Calculated properties

cubic BAs, -2% uniaxial strain along [001]; hybrid DFT (HSE06); calculated band-gap energy: 1.47 eV; vs measured: unstrained BAs (zincblende, F-43m): band gap 1.82 eV
PtCu3 [Cmmm]; DFT (r2SCAN); aggregate shear-wave velocity V_S: 2.249 km/s; elastic Debye temperature θ_D: 323.0 K
zincblende SiGe, -1.2% biaxial strain in the (110) plane; DFT-PBEsol; strain energy: 3.738 meV/atom; half-trace of the in-plane stress tensor (compression negative): -2.300 GPa
BaF2 [P-62m]; DFT-PBEsol; calculated band-gap energy: 6.35 eV; vs measured: BaF2 (Fm-3m): band gap 10.5 eV